First-principles data

When AgNiPd2O6 (space group Cmmm, No. 65) is calculated with r2SCAN, the maximum local magnetic moment is 0.34 μB, the μ_0M_s is 0.00 T, the unsigned degree of spin polarisation at EF is 0.00 % and the min(E_non-FM) − EFM is -14 meV per magnetic atom.
When Mn13Ge2 (space group C2/m, No. 12) is calculated with r2SCAN (remark: the magnetic order is undecided), the maximum local magnetic moment is 3.72 μB, the μ_0M_s is 0.00 T, the unsigned degree of spin polarisation at EF is 0.00 % and the min(E_non-FM) − EFM is -170 meV per magnetic atom.
We ran r2SCAN+rVV10 on Gd3CuO6 (space group Ia-3, No. 206) and found that its maximum local magnetic moment is 6.82 μB, its μ_0M_s is 1.57 T and its min(E_non-FM) − EFM is -29 meV per magnetic atom.
We ran PBEsol on Fe3CoAl4 (space group P4/mmm, No. 123) (remark: the magnetic order is undecided) and found that its maximum local magnetic moment is 0.74 μB, its μ_0M_s is 0.24 T, its unsigned degree of spin polarisation at EF is 70 % and its min(E_non-FM) − EFM is 2 meV per magnetic atom.
When Mn12Fe17 (space group I-43m, No. 217) is calculated with r2SCAN, the maximum local magnetic moment is 3.05 μB, the μ_0M_s is 1.49 T, the unsigned degree of spin polarisation at EF is 37 % and the min(E_non-FM) − EFM is -98 meV per magnetic atom.
We ran r2SCAN on Ca2AlTiO5 (space group Ima2, No. 46) (remark: the magnetic order is undecided) and found that its maximum local magnetic moment is 0.64 μB, its μ_0M_s is 0.11 T, its unsigned degree of spin polarisation at EF is 95 % and its min(E_non-FM) − EFM is 0.0 meV per magnetic atom.
We ran r2SCAN on ScTi3As2 (space group I4mm, No. 107) and found that its maximum local magnetic moment is 0.51 μB, its μ_0M_s is 0.00 T, its unsigned degree of spin polarisation at EF is 0.00 % and its min(E_non-FM) − EFM is -17 meV per magnetic atom.
When NiGeF6 (space group R-3, No. 148) is calculated with r2SCAN, the maximum local magnetic moment is 1.74 μB, the μ_0M_s is 0.00 T and the min(E_non-FM) − EFM is -1 meV per magnetic atom.
When Y4As3 (space group R-3m, No. 166) is calculated with r2SCAN+D4, the maximum local magnetic moment is 0.06 μB, the μ_0M_s is 0.00 T, the unsigned degree of spin polarisation at EF is 0.00 % and the min(E_non-FM) − EFM is -5 meV per magnetic atom.
We ran r2SCAN on Cr2Ta3O12 (space group P2/c, No. 13) and found that its maximum local magnetic moment is 1.31 μB, its μ_0M_s is 0.13 T, its unsigned degree of spin polarisation at EF is 100 % and its min(E_non-FM) − EFM is 21 meV per magnetic atom.
We ran r2SCAN+rVV10 on Cu2MoBr6 (space group C2/m, No. 12) and found that its maximum local magnetic moment is 2.08 μB, its μ_0M_s is 0.00 T, its unsigned degree of spin polarisation at EF is 0.00 % and its min(E_non-FM) − EFM is -17 meV per magnetic atom.
We ran r2SCAN on Co(ClO4)2 (space group R-3) (remark: the magnetic order is undecided) and found that its maximum local magnetic moment is 2.60 μB, its μ_0M_s is 0.24 T and its min(E_non-FM) − EFM is 0.0 meV per magnetic atom.
When Sr2Ag(AsO4)2 (space group C2/m, No. 12) is calculated with r2SCAN, the maximum local magnetic moment is 0.45 μB, the μ_0M_s is 0.00 T and the min(E_non-FM) − EFM is -37 meV per magnetic atom.
We ran r2SCAN+D4 on Zr(HF)(HNO3)15(XeF2)12(NO3)Xe3F7 (space group Cm) (remark: the magnetic order is undecided) and found that its maximum local magnetic moment is 0.36 μB and its μ_0M_s is 0.02 T.
In the lab, CrPO4 (Cmcm) shows an ordered moment of 2.55 μB (for Cr, give or take 0.1, at 5 K, by neutron diffraction, on a powder). When beta-CrPO4 is calculated with r2SCAN+U, the maximum local magnetic moment is 2.41 μB, the μ_0M_s is 0.00 T and the min(E_non-FM) − EFM is -8 meV per magnetic atom.
When V2CN (space group R-3m, No. 166) is calculated with r2SCAN, the maximum local magnetic moment is 0.51 μB, the μ_0M_s is 0.00 T, the unsigned degree of spin polarisation at EF is 0.00 % and the min(E_non-FM) − EFM is -6 meV per magnetic atom.